First-principles data

crystal  symmetry  system  experiment  theory  remark  result
tetragonal TmNaO2  I4_1/amd  -  -  PBE  -  V/N 13.5 Å3/atom
monoclinic CuAsCl4  C2/m  on the lattice of CuSbCl4  -  PBE+D3(BJ)  doubtful: the gap is so narrow that the bands may be crossed or inverted  calculated bandgap energy 0.11 eV
Mg2SiO4  P-3m1  +2% uniaxial strain along [0001]  -  MACE-MPA-0 (machine-learned potential)  -  lowest Γ-point phonon frequency excluding acoustic modes (imaginary reported as negative) 132.6 cm-1
orthorhombic ordered Hf0.5Ti0.5O2  Pmn2_1  -3.6% biaxial strain in the (010) plane  -  MACE-MPA-0 (machine-learned potential)  -  strain-induced change in total energy 25.47 meV/atom; mean in-plane stress σ∥ (positive = tensile) -5.103 GPa
PdN2  I41/amd  -  -  PBE  -  electronic DOS in a window of about ±0.2 eV centered on the Fermi energy 0.873 states/eV per atom
orthorhombic Al2InAs2Sb  Imm2  -2% uniaxial strain along [001]  -  r2SCAN  -  orientationally averaged effective hole mass (harmonic average) 0.183 m_0; strain-induced change in total energy 1.977 meV/atom; applied uniaxial stress (σ > 0 for tension) -1.153 GPa
yellow-phase caesium lead triiodide  -  +3.6% shear strain between [001] and [010]  -  PBEsol  -  strain-induced change in total energy 1.241 meV/atom; σ_shear 0.251 GPa
monoclinic W3VGe2Si6  Cm  +1% biaxial strain in the (100) plane  -  PBE  -  electronic DOS in a window of about ±0.4 eV centered on the Fermi energy 0.264 states/eV per atom
C15 TaCo2  Fd-3m  -  -  PBE  doubtful: the average over energy may be far from the value at the Fermi level itself, and can even change the other way  electronic DOS in a window of about ±0.2 eV centered on the Fermi energy 1.419 states/eV per atom; degree of spin polarisation around EF -22.36 %
monoclinic Co2Ir  C2/m  -  -  WC  -  electronic DOS in a window of about ±0.2 eV centered on the Fermi energy 1.452 states/eV per atom; degree of spin polarisation around EF -23.07 %; largest atomic spin magnetic moment 1.663 μ_B
rhombohedral ReAuLiCl6  R3  -  -  r2SCAN  -  largest atomic spin magnetic moment 1.846 μ_B
hexagonal ordered W0.5Mo0.5N  P-6m2  +5.4% shear strain between [11-20] and [0001]  -  PBEsol  -  electronic DOS in a window of about ±0.2 eV centered on the Fermi energy 0.454 states/eV per atom
rhombohedral SnSi6Ge7  R3  +0.8% biaxial strain in the (0001) plane  -  PET-OMat-S (machine-learned potential)  -  V/N 23.2 Å3/atom
hexagonal antiperovskite SbBa3N  -  -  -  MS2  doubtful: it includes the strain energy of another functional's geometry  ΔHf -0.96 eV per atom
monoclinic ordered Mg0.2Zn0.8O  Cm  -  -  LDA  -  me* 0.19 m_0
kyanite (Al2SiO5)  -  -  volume = 9.19 Å³/atom (diffraction)  SevenNet-0+D3(BJ) (machine-learned potential)  -  V/N 9.3 Å3/atom
Sn2Si3GeP8  Pm  -  -  PBEsol  -  ΔHf 0.12 eV per atom
MoFeNi2  Pmmm  -  -  PBEsol  -  magnetization M 0.00 Bohr magnetons per atom
orthorhombic silicon(IV) oxide (SiO2)  Pna2_1  -  SiO2 (P3221): volume = 12.56 Å³/atom (diffraction)  PBE+D3(BJ)  -  V/N 14.4 Å3/atom
trigonal ordered Cd0.5Zn0.5O  P3m1  +2% biaxial strain in the (0001) plane  -  PBE  -  V/N 14.8 Å3/atom
wurtzite indium monoantimonide  -  -  InSb (F-43m): Poisson's ratio = 0.298 (isotropic average of measured elastic constants), longitudinal speed of sound = 3.59 km/s (293 K), transverse speed of sound = 1.91 km/s (293 K), Debye temperature = 205 K (from elastic constants, ultrasonic elastic constants at low temperature); InSb (sphalerite, F-43m): Knoop hardness = 2.2 GPa (25 g load)  PBE  doubtful  C44 15.57 GPa; ν (Hill average) 0.293; empirically predicted hardness HV 2.699 GPa; polycrystalline longitudinal sound velocity 3.357 km/s; transverse wave speed cT in a polycrystalline solid 1.816 km/s; Debye characteristic temperature from elastic data 182.3 K
orthorhombic ordered Ta0.5Nb0.5N  Imm2  -  -  revPBE  -  calculated bandgap energy 0.38 eV
tetragonal BiTaK2O6  P4/mmm  -  -  PBE  -  incompressibility 113 GPa
SrCaZrFeO6  F-43m  -  -  PBE  -  ΔHf -2.59 eV per atom
trigonal Si3Ge2Sn  P3m1  +1.2% biaxial strain in the (0001) plane  -  PET-OMat-S (machine-learned potential)  -  lowest Γ-point phonon frequency excluding acoustic modes (imaginary reported as negative) 53.34 cm-1
B3 aluminium antimonide  -  -  volume = 28.86 Å³/atom (diffraction)  PBE+D3  -  V/N 29.8 Å3/atom
orthorhombic Sn2Ni3  -  +2% biaxial strain in the (001) plane  -  PBEsol  -  longest Ni bond length in the first coordination shell 2.856 Å; lattice strain Δd/d0 of the (001) planes -1.698 %
orthorhombic AlCu3Ag4  Pmm2  +1% biaxial strain in the (100) plane  -  r2SCAN  -  unit-cell parameter a 2.818 Å; unit-cell parameter b 8.940 Å; cell length c 4.767 Å; density 8.976 g cm⁻³; average distance from each atom to its closest neighbor 2.651 Å; smallest first-neighbour distance of silver 2.672 Å
PtSi2C2Sn  P3m1  -  -  PET-MAD-S 1.6 (machine-learned potential)  -  ΔHf -0.08 eV per atom
Ta3Nb3Ga2  Pmm2  -2% uniaxial strain along [100]  -  PET-OMAD-S (machine-learned potential)  -  V/N 16.7 Å3/atom
tetragonal ordered BaZr0.5Ti0.5O3  P4mm  -  -  rigid-ion Morse (force field)  doubtful  V/N 13.8 Å3/atom
rhombohedral Sb2Se2Te  R-3m  -  Sb2Se2Te (R3m): volume = 28.79 Å³/atom (diffraction)  PBE+D3  -  V/N 29.0 Å3/atom